OFR2 predicts that Si5CGe4 [R3m] (remark: doubtful: it includes the strain energy of another functional's geometry) has an E_form of 0.21 eV per atom.

BEEF-vdW gives Al₃CCo₈ [#89] an E_form of 0.15 eV per atom.

DFT-PBEsol predicts that GeLiRh₂ [#225] has a bulk resistivity at room temperature of 3.4 uOhm cm.

hybrid DFT (HSE06) gives hexagonal Gd₂O₂S [#164] a maximum local spin moment of 6.939 Bohr magnetons. Measurements on it find an ordered moment of 6.78 μB (powder, for Gd, 1.8 K, magnetisation plateau above 12 T).

DFT (r2SCAN) gives AuI₂In [#12] (+0.5% uniaxial strain along [100]) a unit cell dimension a of 10.70 Å, a cell length b of 6.164 Å, a c-axis length of 5.872 Å, a ρ of 5.831 g/cm³, a mean NN distance of 2.683 Å and a shortest Au–neighbor distance in the first coordination shell of 2.599 Å.

hybrid DFT (HSE06) predicts that CdSeSnTe [#186] has a calculated E_gap of 0.80 eV.

hybrid DFT (HSE06) gives NbO₄Ti [#119] (-2% uniaxial strain along [001]) a net magnetic moment μ of 0.12 Bohr magnetons per atom.

DFT (r2SCAN) gives AlGa₄MgNi₆ [#139] a volume of 12.1 Å3/atom.

PET-OMat-S+D3(BJ) (machine-learned potential) predicts that LuSbO4 [I41/a] (remark: without LO-TO splitting) has a highest Γ-point phonon frequency of 725 1/cm.

DFT (r2SCAN) gives PbSi₃Sn₄ [#160] a softest optical mode frequency at q = 0 (negative if unstable) of 31.21 1/cm.

HISS gives beta-As₂Co₂O₇ [#12] a maximum local spin moment of 2.742 Bohr magnetons.

MACE-MPA-0 (machine-learned potential) predicts that MgP₂Sn₂ [#36] (remark: without LO-TO splitting) has a highest Γ-point phonon frequency of 303 1/cm.